Simulation summary

formula & symmetry & theory & remark & formation energy [eV/atom] & measured \\
\hline
Sc$_{5}$Zn$_{4}$Al & P4/mmm & HSE & - & -0.4 & - \\
C$_{18}$H$_{22}$N$_{2}$O$_{4}$ & P-1 & DFT-LDA & doubtful: it includes the strain energy of another functional's geometry & -0.3 & - \\
Hf3AlC & Cmcm & r²SCAN-L & doubtful: it includes the strain energy of another functional's geometry & -0.7 & - \\
CdAuP & P6$_{3}$/mmc & r²SCAN & - & 0.1 & - \\
MnRu$_{5}$Si$_{4}$ & P4/mmm & r²SCAN+rVV10 & not the ground state; doubtful: it includes the strain energy of another functional's geometry & -0.6 & - \\
Co$_{2}$AlGe & Fm-3m & GGA-PBEsol & - & -0.4 & - \\
MgTaVO6 & Cm & HSE & - & -2.7 & - \\
Nb$_{2}$Si$_{2}$CGe$_{3}$ & Cmm2 & MS-B86bl & doubtful: it includes the strain energy of another functional's geometry & 0.3 & - \\
L10 PtFe & P4/mmm & MACE-MPA-0 (machine-learned potential) & not the ground state & -0.2 & formation enthalpy = -45.9 kJ/mol, or -0.238 eV per atom (give or take 0.02) \\
TiNb$_{5}$Ir$_{2}$ & P-4m2 & HSE & doubtful: it includes the strain energy of another functional's geometry & -0.6 & - \\
TiMo$_{2}$CrN$_{4}$ & P3m1 & DFT-LDA & doubtful: it includes the strain energy of another functional's geometry & -1.1 & - \\
Sn4SbAs2 & P1 & DFT-LDA & doubtful: it includes the strain energy of another functional's geometry & 0.0 & - \\
Fe$_{3}$Mn$_{2}$Pt$_{4}$Ag$_{3}$ & P2/m & GGA-PBEsol & - & 0.1 & - \\
Nb$_{3}$VAu$_{2}$ & P1 & r²SCAN & - & -0.1 & - \\
KVN$_{2}$ & Fd-3m & PET-MAD-S 1.6 (machine-learned potential) & - & -0.9 & - \\
SrMgPd4Sn2 & R-3m & optB88-vdW & doubtful: it includes the strain energy of another functional's geometry & -0.7 & - \\
SnPtS$_{4}$ & C2/m & PET-MAD-S 1.6 (machine-learned potential) & doubtful: it includes the strain energy of another functional's geometry & -0.5 & - \\
Sn$_{4}$PbTe$_{5}$ & I4/mmm & r²SCAN & - & -0.3 & - \\
MnFe$_{5}$Ga$_{4}$ & P4/mmm & DFT-LDA & - & -0.2 & - \\
SbP3 & R3 & MACE-MPA-0 (machine-learned potential) & - & 0.1 & - \\
TaMo3S7Te & P3m1 & r²SCAN+D3(BJ) & - & -1.0 & - \\
PtNiCuAl & Pmmm & revTPSS & doubtful: it includes the strain energy of another functional's geometry & -0.6 & - \\
V$_{3}$Mo$_{3}$Sb$_{2}$ & R32 & r²SCAN & - & -0.2 & - \\
Rb2NbVS4 & P-6m2 & HSE & doubtful: it includes the strain energy of another functional's geometry & -1.1 & - \\